Calculated properties

## NiSi (space group Pmmn, orthorhombic), uniaxial [010] strain of +1.5%
PBEsol results
unit-cell edge length a: 2.924 Å
length of lattice vector b: 3.313 Å
lattice constant c: 4.675 Å
D_calc: 6.365 g/cc
average nearest-neighbor distance ⟨dNN⟩: 2.332 Å
min. Si–1NN distance: 2.332 Å
experiment: NiSi (Pmmn): a = 3.021 Å (synchrotron powder XRD, on the paper's own axes); unstrained NiSi (Pnma): density 5.92 g/cm³